Formula & Symmetry & System & Theory & Remark & Volume [Å³/atom] & experiment \\
\hline
tetragonal BaCaMnO₄ & I4mm & +0.5% strain applied along the [001] axis & PBEsol & - & 12.9 & - \\
hexagonal TiCr₂AlC₂ & P6₃/mmc & - & HSE06 & doubtful & 11.5 & - \\
hexagonal RbTlSc₂Se₄ & P-6m2 & - & SevenNet-0 (machine-learned potential) & - & 27.4 & - \\
tellurobismuthite (Bi₂Te₃) & - & +0.8% strain applied along the [0001] axis & r2SCAN+D3(BJ) & - & 35.1 & unstrained Bi2Te3 (R-3m): volume = 33.95 Å³/atom (diffraction) \\
monoclinic Mo₃PtS₇Te & Pm & - & GFN1-xTB (tight binding) & doubtful: it relaxed to a cell whose proportions differ from the given one's by over 8% & 18.8 & - \\
monoclinic Li₂CdTe₂ & P2₁/m & at a pressure of 1 GPa & r2SCAN & - & 26.1 & - \\
rhombohedral Cd₆S₅Te & R3 & at a pressure of 4.5 GPa & HSE06 & - & 25.1 & - \\
cubic Ti₃Sn & Pm-3m & -2.4% (110) biaxial strain & MS-B86bl & - & 17.4 & - \\
tetragonal TaPd₇ & I4/mmm & - & GFN1-xTB (tight binding) & - & 15.2 & - \\
triclinic Cd₂SnPbP₃As & P1 & - & r2SCAN & - & 27.0 & - \\
tetragonal MoRu₃Si₂ & P4/mmm & - & optB88-vdW & - & 13.5 & - \\
rhombohedral Hf₂Nb₂WC₅ & R3m & at a pressure of 1.5 GPa & PBEsol & - & 11.2 & - \\
monoclinic C₈H₈N₄O₂ & P2₁/c & at a pressure of 1.5 GPa & r2SCAN+D3(BJ) & - & 8.1 & C8H8N4O2 (P21/c) at ambient pressure: volume = 8.95 Å³/atom (100 K, diffraction) \\
rhombohedral CaTl₂Se₂O₈ & R-3m & - & HSE06 & - & 16.8 & - \\
monoclinic Hf₂Al₂C₃ & C2/m & - & PBEsol & - & 12.5 & - \\
Ga4AlP5 & R3m & +2.4% biaxial strain in the (0001) plane & PBEsol & - & 20.9 & - \\
VMo2 & P21/m & - & PBEsol & - & 14.6 & - \\
ThRhAs & P4/nmm & - & PBEsol & - & 21.9 & - \\
tetragonal Ti₅TaSb₂ & P-4m2 & +1% strain applied along the [001] axis & PBEsol & - & 17.3 & - \\
monoclinic InAl₅As₅Sb & Cm & - & MACE-MPA-0 (machine-learned potential) & - & 25.2 & - \\
monoclinic Y₄Co₂Sn₅ & C2/m & +1% (010) biaxial strain & HSE06 & - & 23.3 & - \\
rhombohedral W₂Ta₃C₅ & R-3m & - & PBEsol & - & 10.7 & - \\
trigonal Ga₄Al₄TeSe₇ & P3m1 & - & r2SCAN+D3(BJ) & - & 25.4 & - \\
cubic Kr & Fm-3m & - & HSE06+D3 & - & 54.5 & - \\